[r2SCAN] AlB4C6N2 (Amm2): atomization energy per atom = 6.73 eV per atom
[r²SCAN+rVV10] CsTe4Y (P4/nbm): magnetic moment per atom = 0.00 Bohr magnetons per atom
[r2SCAN] rock-salt GeS (Fm-3m): volume per atom = 19.6 A^3/atom; vs measured: GeS (Pnma): volume = 20.48 Å³/atom (diffraction)
[r²SCAN+rVV10] Mo2Nb2O14W (Cm): volume per atom = 13.2 A^3/atom
[r²SCAN+rVV10] NiP2S6Zn (P21): mass density = 3.28 g/cm^3, ΔE vs. competing phases = 4 meV per atom, atomization energy per atom = 3.69 eV per atom
[HSEsol] RaCd18Zn17Se35S (Cm): volume per atom = 25.4 A^3/atom
[r2SCAN] As2La4RbTe3 (R3m): volume per atom = 34.8 A^3/atom
[r2SCAN] Li2N4Zr3 (P63mc): B_0 = 136 GPa
[r2SCAN] ErRhS3 (Pnma): enthalpy of formation = -1.46 eV per atom
[r²SCAN+rVV10] CdGaLiS3 (Cc): enthalpy of formation = -1.05 eV per atom
[r²SCAN+rVV10] KNdTeSe (R3m): B_0 = 34 GPa
[HSE06] B4Ba2O11Sc2 (P-1): computed E_g = 6.24 eV
[r2SCAN] Hf2NSc(130) (C2221): work function Φ = 3.44 eV
[HSE06] Be3Te4Zn (Pmn21): computed E_g = 2.55 eV
[r²SCANh] MoO40Ta7TeV7 (Cm): enthalpy of formation = -2.68 eV per atom
[PBEsol] LaYO3 (C2/m): magnetic moment per atom = 0.00 Bohr magnetons per atom
[r2SCAN] AlGaRu2Si (I4mm): mass density = 8.19 g/cm^3, ΔE vs. competing phases = 38 meV per atom, atomization energy per atom = 5.36 eV per atom, electronic DOS g(E_F) = 0.06 per eV per atom
[HSE06] B2MoO6 (Pmn21): computed minimum direct energy gap = 4.99 eV, mass density = 3.02 g/cm^3, ΔE vs. competing phases = 32 meV per atom
[r2SCAN] AuCuP2Zr (P3m1): magnetic moment per atom = 0.00 Bohr magnetons per atom
[r2SCAN] AlNi2Si3(100) (Pn-3m), spin polarisation off: surface energy = 2.08 J/m2
[r2SCAN] Mg2N8Zr5 (F222): elastic shear modulus = 125 GPa, E-modulus = 308 GPa
[r2SCAN] NiIr (Pnma), (100) surface: work function Φ = 5.18 eV
[r²SCAN+rVV10] Bi2CdO4 (P21/c): mass density = 8.55 g/cm^3, ΔE vs. competing phases = 31 meV per atom, atomization energy per atom = 3.85 eV per atom
[r2SCAN] NiPd2Sn6 (P-3m1): magnetic moment per atom = 0.00 Bohr magnetons per atom